First-principles data

[LDA] InAlGa2AsSb3 (#6): average volume per atom = 27.9 Å³ per atom
[PBEsol] Pd4AuSn (#12), [001] axis strained uniaxially by +0.75%: average volume per atom = 15.7 Å³ per atom
[r2SCAN] BeMgZn2S4 (#111), -0.5% (100) biaxial strain: average volume per atom = 18.8 Å³ per atom
[r2SCAN] GaAl3N4 (#156), [0001] axis strained uniaxially by -1.2%: average volume per atom = 10.6 Å³ per atom
[SevenNet-0 (machine-learned potential)] AlIn3O6 (#146): average volume per atom = 12.0 Å³ per atom
[optB88-vdW] tetragonal scheelite bismuth vanadium tetraoxide (#88), +3% (110) biaxial strain: average volume per atom = 13.8 Å³ per atom; vs lab value: unstrained BiVO4 (Pbcn): volume 13.46 Å³/atom (diffraction)
[r2SCAN] AuIrO2 (#194): average volume per atom = 13.3 Å³ per atom
[BEEF-vdW] cubic perovskite BaOsO3: average volume per atom = 13.5 Å³ per atom
[r2SCAN+D3(BJ)] Ca2AsPS6 (#146), +1% (0001) biaxial strain: average volume per atom = 24.5 Å³ per atom
[rVV10] Ga7AlS8 (P3m1): average volume per atom = 22.4 Å³ per atom
[PET-OMAD-S (machine-learned potential)] MgTe (magnesium telluride) (#216): average volume per atom = 33.4 Å³ per atom; vs lab value: MgTe (P63mc): volume 32.42 Å³/atom (diffraction)
[r2SCAN] zinc blende magnesium selenide (#216): average volume per atom = 26.2 Å³ per atom
[EAM (force field)] AgAl (#67) (remark: doubtful: it relaxed to a cell whose proportions differ from the given one's by over 8%): average volume per atom = 16.7 Å³ per atom; vs lab value: AgAl (R-3m): volume 17.18 Å³/atom (diffraction)
[r2SCAN] Ge3C (#186): average volume per atom = 17.1 Å³ per atom
[PBEsol] Ag2MgSiO4 (#121): average volume per atom = 12.8 Å³ per atom
[PET-OMAD-S (machine-learned potential)] scheelite-type barium tungsten oxide: average volume per atom = 16.5 Å³ per atom